When the (110) facet of In₂PAs [I4̄2d] (film thickness 4.2 Å) is calculated with HSE06@PBE, the IP is 5.6 eV. We ran PBEsol on SnHfSiO6 [P2] and found that its average distance from Si to its 4 nearest neighbors is 1.626 angstrom and its average distance from Hf to its 4 nearest neighbors is 1.930 angstrom. When CdHgZr₂S₆ [R32] is calculated with LDA, the volume is 21 Å3/atom. We ran vdW-DF-C09 on the (0001) facet of A-type lutetia (film thickness 11.4 Å) and found that its calculated Eg^dir is 3.704 eV. As measured, bulk Lu2O3 (Ia-3) has a band gap of 5.5 eV. We ran rev-vdW-DF2 on PbSe [Cmcm] and found that its lattice constant a is 4.282 angstrom, its b is 11.99 angstrom, its c-axis lattice parameter is 4.472 angstrom, its ρ is 8.279 g/cm^3, its average nearest-neighbour interatomic distance is 2.846 angstrom and its average spacing between adjacent layers is 5.994 angstrom. Measurements on PbSe (clausthalite, Fm-3m) find a density of 8.1 g/cm³ (288 K). We ran LDA on a neutral vacancy on the As sublattice (V(As)) (site 3 of 6) in GaAl₂As₃ [Cm] (36 atoms per supercell, pure elements as reference) (remark: doubtful: it includes the strain energy of another functional's geometry) and found that its formation energy E_f is 3.7 eV. When the (110) facet of zinc-blende scandium nitride [F4̄3m] (film thickness 5.1 Å) is calculated with HSE06, the calculated Eg^dir is 2.356 eV. Measurements on bulk ScN (rock-salt, Fm-3m) find a smallest direct gap of 2.1 eV. We ran HSE06 on the (112̄0) facet of InGaPAs [R3m] (film thickness 6.2 Å) and found that its calculated Eg^dir is 1.259 eV. When a neutral vacancy on the I sublattice (V(I)) in Tl₃Cl₂I [P6̄m2] (24-atom host supercell) is calculated with PBE, the average outward displacement of the defect's nearest neighbors is -0.086 angstrom and the greatest distance moved by any host atom is 0.199 angstrom. When a 2D sheet of platinum disulfide [P3̄m1] (thickness of 3 layers) is calculated with HSE06, the calculated Eg^dir is 1.764 eV. We ran r²SCAN on the (001) surface of MnReGe2 [P21] (9.6 Å film) and found that its DOS near EF (about ±0.2 eV) is 0.465 states/eV per atom, its spin polarization near the Fermi level is -0.93 % and its highest spin magnetic moment among all atomic sites is 3.226 μB. We ran HSE06@PBE on the (112̄0) facet of Mg₂PCl [P6̄m2] (film thickness 9.0 Å) and found that its E_vac − E_CBM is 2.9 eV. We ran PBE+D3(BJ) on a 2D sheet of 1T-titanium diselenide (thickness of 3 layers) and found that its workfunction is 5.4 eV. We ran r²SCAN on the (100) surface of SrZrO3 [Pnma] (8.7 Å film) and found that its E_vac − E_CBM is 2.0 eV. We ran LDA on the (100) facet of SnGeO₄ [Pmn2₁] (film thickness 9.3 Å) and found that its E_vac − E_CBM is 6.4 eV. We ran PBE on Tl4In4I3ClBr4 [I4mm] and found that its harmonic mean of the directional hole effective masses is 0.409 m_0. We ran PBEsol on the (110) facet of zircon-type lutetium orthovanadate (film thickness 9.9 Å) and found that its average nearest-neighbour interatomic distance is 1.789 angstrom, its film thickness (nucleus to nucleus) is 9.344 angstrom and its shortest nearest-neighbor distance is 1.698 angstrom. We ran LDA on a 2D sheet of boron nitride [P6̄m2] (thickness of 3 layers) and found that its E_vac − E_CBM is 1.8 eV. In the lab, BN (cubic, F-43m) shows an electron affinity of -0.3 eV. When wurtzite aluminum arsenide [P6₃mc] is calculated with PBEsol, the lattice constant a is 4.009 angstrom and the c-axis lattice parameter is 6.588 angstrom. When a neutral Se antisite on the Sn site (Se(Sn)) in stannite Cu₂HgSnSe₄ [I4̄2m] (32-atom host supercell) is calculated with r²SCAN, the average outward displacement of the defect's nearest neighbors is 0.041 angstrom and the greatest distance moved by any host atom is 0.117 angstrom. When a neutral W-on-Mo antisite (site 3 of 3) in Mo3WS5Se3 [P3m1] (36-atom cell, from the pure elements) is calculated with PET-OMat-S+D3(BJ) (machine-learned potential), the formation energy E_f is 0.3 eV. When CoNiGeSi [P21/m] is calculated with SevenNet-l3i5 (machine-learned potential), the G_VRH is 43.37 GPa and the Young's modulus (Voigt–Reuss–Hill average) is 119.8 GPa. When a substitutional Pb impurity at the Ga site (Pb(Ga)) (next to 3 P and 1 Sb) in Ga₂PSb [P3m1] (1 out of 18) is calculated with BLYP (remark: doubtful: it includes the strain energy of another functional's geometry), the substitution energy is 1.0 eV. When a 2D sheet of Pt₅S₂Se₈ [C2/m] (thickness of 2 layers) is calculated with PBE+D3(BJ), the E_vac − E_CBM is 4.6 eV. When Ca2OsH6 [Fm-3m] is calculated with PW91, the volume is 11 Å3/atom. When the (110) facet of zinc-blende gallium phosphide [F4̄3m] (film thickness 9.6 Å) is calculated with r²SCAN, the E_vac − E_CBM is 4.4 eV. Experimentally, it has an electron affinity of 3.74 eV ((110) face, photoemission ionisation energy less the band gap). When the (112̄0) facet of zinc silicon nitride [P3m1] (film thickness 13.8 Å) is calculated with PBE, the surface energy γ is 0.8 J m-2. We ran PBEsol on a thin (001)-oriented layer of molybdenum (≈8 Å thick, Mo → Ag substitution at the outermost Mo sites) and found that its average nearest-neighbour interatomic distance is 2.744 angstrom, its separation of the outermost nuclei along the surface normal is 6.600 angstrom and its shortest interatomic distance between a substituted site and the remainder of the film is 2.868 angstrom. We ran r²SCAN on a neutral vacancy on the In sublattice (V(In)) (next to 3 As and 1 P) in In₂GaP₂As [P3m1] (24 atoms per supercell, pure elements as reference) (remark: doubtful) and found that its formation energy E_f is 3.5 eV. When Zr₄PtPd₃Si₂Ge₂ [Pm] is calculated with PBE, the E_f is -1.0 eV per atom. When the neutral N self-interstitial (Nᵢ) in Hf₅ZrN₆ [P2/m] (24 atoms per supercell, pure elements as reference) is calculated with PET-MAD-S 1.6 (machine-learned potential), the formation energy E_f is 3.2 eV. We ran PBEsol on magnesium aluminate spinel [Fd3̄m] and found that its lattice constant a is 8.111 angstrom, its ρ is 3.542 g/cm^3, its average nearest-neighbour interatomic distance is 1.928 angstrom and its average distance from Mg to its 4 nearest neighbors is 1.945 angstrom. As measured, it has a = 8.08 Å (spinel, 299 K, X-ray diffraction) and a density of 3.59 g/cm³ (spinel, specific gravity).